Computed values

PBE+D3(BJ) run on zinc-blende indium monophosphide (F-43m) finished: volume = 25.4 Å³/atom; vs experimental value: volume = 25.27 Å³/atom (diffraction)
rVV10 run on Co2Au3In3 (P3m1), uniaxial [0001] strain of +3%, laterally clamped (remark: doubtful) finished: energy relative to the unstrained structure = 4.224 meV per atom
PET-OMat-S (machine-learned potential) run on MgRuP2 (R3m) finished: c11 = 89.30 GPa, c12 = 97.98 GPa, c13 = 61.05 GPa, c33 = 94.57 GPa, c44 = -13.47 GPa
DFT-LDA run on CdSnS2 (P4mm) finished: mean Fermi velocity ⟨v_F⟩ = 4.494 10⁵ m/s
optB88-vdW run on PdHg2Zn (Pmm2), (001) plane strained biaxially by -3% (remark: doubtful) finished: energy relative to the unstrained structure = 8.972 meV per atom
DFT-LDA run on CaPbTi2O5S (Amm2) finished: computed electronic band gap = 1.69 eV
MS2 run on Sr2CrN3 (P-1), external pressure of 3 GPa (remark: doubtful) finished: harmonic average of the effective mass of holes over crystal directions = 2.501 m₀
DFT (PBEsol) run on GaAlN2 (P3m1) finished: harmonic average of the effective mass of holes over crystal directions = 0.666 m₀